DFT results

Formula	Symmetry	Case	Method	Remark	Result	measured
K2Sn2O3	R32, No. 155	-	r2SCAN	-	enthalpy of formation -1.58 eV/atom	-
matlockite (PbClF)	-	-	rev-vdW-DF2	-	net spin moment 0.00 μB/atom	-
LuTe3	Cmcm, No. 63	-	PBEsol	-	λ⟨ω²⟩ 61 meV²; Allen–Dynes logarithmic average frequency 11.9 meV	-
Hf2Zr3Ir3H	P63/mcm, No. 193	-	a learned potential, quasi-harmonic to first order, on a structure that the potential relaxed and DFT didn't	-	orientationally averaged coefficient of linear thermal expansion α at room temperature from a machine-learned interatomic potential 9.3 10⁻⁶/K; mean linear thermal expansion coefficient from 300 to 1000 K predicted by a machine-learning potential 10.0 10⁻⁶/K; mean Grüneisen constant at room temperature using a machine-learned force field 2.21; thermal pressure coefficient at room temperature from a machine-learning potential 4.92 MPa/K; lattice thermal expansion coefficient (1/a)(da/dT) at room temperature with an ML potential 5.7 10⁻⁶/K; α_b (300 K, MLIP) 5.7 10⁻⁶/K	-
K2Sn(OH)6	R-3	-	r2SCAN+rVV10	-	net spin moment 0.00 μB/atom	-
Na4SrBi2	R-3m	-	r2SCAN+rVV10	-	enthalpy of formation -0.65 eV/atom	-
Sr2ScO3Cl	I4mm, No. 107	-	HSE06	-	calculated E_g^dir 5.63 eV	-
PtGa6Si2O9	Fm-3m, No. 225	gap: G0W0	G₀W₀@r2SCAN	-	calculated E_g^dir (G0W0, no excitonic effects) 3.49 eV	-
Ba2Pt	P-3m1, No. 164	-	r2SCAN+rVV10	-	net spin moment 0.00 μB/atom	-
AgMgF5	C2/c	-	r2SCAN	-	volume 13.3 Å³ per atom	-
β-TeO2	-	-	HSE06	-	calculated band gap 3.29 eV	optical gap 3.7 eV (optical absorption)
LuOCl	P4/nmm, No. 129	-	r2SCAN	-	high-frequency dielectric constant 3.79; lowest Γ-point optical vibrational wavenumber 77 cm-1; highest Γ-point phonon frequency including LO–TO splitting 608 cm-1; minimum eigenvalue of the static dielectric tensor 6.78	-
CaRhH7	Imm2, No. 44	-	r2SCAN	-	volume 9.9 Å³ per atom	-
KAu(SO4)2	C2/c, No. 15	-	r2SCAN+rVV10	-	volume 13.4 Å³ per atom	volume 13.87 Å³/atom (diffraction)
CdSb2Po2Br4	P3m1, No. 156	-	HSE06+D3	-	calculated band gap 0.92 eV	-
Hf3TiBN3	Pm-3m, No. 221	-	r2SCAN	-	net spin moment 0.00 μB/atom	-
Ca4AuIn3	Im-3m, No. 229	-	PBEsol	-	density 5.58 g/cc; electronic density of states at the Fermi level N(E_F) 0.44 per eV per atom	-
LiTlCl4	I-4	-	r2SCAN, of the electrons alone, at long wavelengths	-	optical anisotropy Δn 0.022; optical refractive index 1.772	-
SrPbBi	P63/mmc, No. 194	-	r2SCAN	-	density 8.00 g/cc; signed distance to the hull of all other phases (positive above) 182 meV/atom; cohesion energy 2.80 eV/atom; electronic density of states at the Fermi level N(E_F) 0.65 per eV per atom	-
Th2Si(P2O7)3	P21, No. 4	-	r2SCAN	-	enthalpy of formation -2.80 eV/atom	-
chalcopyrite CdGeP2	I-42d	-	r2SCAN+rVV10, averaged at 300 K	-	⟨m_h*⟩ 0.34 m0	-
BaHg2O2	C2/m, No. 12	-	r2SCAN+rVV10	-	net spin moment 0.00 μB/atom	-
CrO(OH)	R3m	-	HSE06+D3	-	enthalpy of formation -1.91 eV/atom	Cr2O3(H2O) (phase not stated): formation enthalpy -358 kcal/mol (298 K)
Nb2O5	P2, No. 3	-	HSE06	-	calculated E_g^dir 4.23 eV; density 5.13 g/cc; signed distance to the hull of all other phases (positive above) 40 meV/atom	density 4.55 g/cm³ (H, 298 K, X-ray density); Nb2O5 (orthorhombic T-phase, Pbam): band gap 3.42 eV (powder, UV-vis spectroscopy)
Li2PtSi	P42/mmc	-	r2SCAN	-	lowest of the three principal plasma energies 4.47 eV; integrated solar absorptance A_sol of an optically flat surface 46 %; −Re(ε)/Im(ε) at a wavelength of 633 nm 0.09; reflectance at 633 nm 54 %; visible light transmission (VLT) at 10 nm film thickness 30 %; absolute reflectance anisotropy between polarizations at 633 nm 14 points	-
K5CdAs2	P-3m1	-	r2SCAN+rVV10	-	density 2.25 g/cc; signed distance to the hull of all other phases (positive above) 44 meV/atom; cohesion energy 1.94 eV/atom; electronic density of states at the Fermi level N(E_F) 0.24 per eV per atom	-
Tl3InCl4	Im-3m	-	r2SCAN+rVV10	-	calculated band gap 1.56 eV	-
KEuS2	R-3m, No. 166	-	r2SCAN	the magnetic order is undecided	net spin moment 1.50 μB/atom	-
LiVN2	P4/nmm	temperature: 300	Boltzmann equation in PET-OMat (on a structure that the potential relaxed and DFT didn't)	-	average κ_L at room temperature (MLIP, BTE) 11.90 W/m-K; κ_L along the highest-κ_L direction (BTE, MLIP, 300 K) 13.10 W/m-K; Boltzmann-transport lattice thermal conductivity κ_l along the poorest-conducting direction at room temperature from a machine-learned force field 9.40 W/m-K; κ_ph anisotropy ratio (max/min, 300 K, MLFF + BTE) 1.40; directionally averaged lattice thermal conductivity κ_L of the isotopically pure crystal at room temperature from the phonon BTE with an ML potential 12.00 W/m-K; phonon ⟨Γ/ω⟩ at room temperature (MLIP, BTE) 2.7 %	-
La2Ti3O9	P-3c1	-	HSE06	-	calculated band gap 3.65 eV	-
Mo2AlB	P63/mmc	-	PBEsol	-	volume 13.4 Å³ per atom	-
NaLi3N	R3m, No. 160	-	r2SCAN+rVV10	-	width of the transparency window above the lowest plasmon 0.36 eV; hyperbolic window width ΔE 0.97 eV; C*_ab 2; L* colour parameter 73; red–green coordinate a* 0.00; colour coordinate b* -2	-